Simulation summary

| Formula | Symmetry | System | Theory | Remark | Result | expt. |
|---|---|---|---|---|---|---|
| zinc chromium fluoride ZnCrF6 | R-3, no. 148 | - | r2SCAN | doubtful | lattice constant a 4.982 Å | - |
| D019 MoCo3 | P63/mmc | -3% uniaxial strain along [1-100] | PBEsol | - | lattice constant a 4.941 Å; lattice constant c 4.054 Å; density 10.36 g/cm³; mean distance to the nearest neighbour 2.420 Å; shortest distance from Mo to its first shell of neighbours 2.470 Å; longest distance from Mo to its first shell of neighbours 2.548 Å | unstrained MoCo3 (D0_19, P63/mmc): a = 5.12, c = 4.11 Å |
| C24H10F24N10Rh2 | P-1, no. 2 | - | rVV10 | - | lattice constant a 9.254 Å; lattice constant b 9.311 Å; lattice constant c 10.61 Å; density 2.168 g/cm³; mean distance to the nearest neighbour 1.309 Å | a = 9.359, b = 9.434, c = 10.913 Å (100 K, X-ray diffraction, on the paper's own axes) |
| Sr2MnReO6 | Fm-3m | at 8 GPa | r2SCAN | doubtful | lattice constant a 7.735 Å; density 7.353 g/cm³; mean distance to the nearest neighbour 2.084 Å; shortest distance from Sr to its first shell of neighbours 2.735 Å; longest distance from Sr to its first shell of neighbours 2.735 Å; change in volume -6.835 % | - |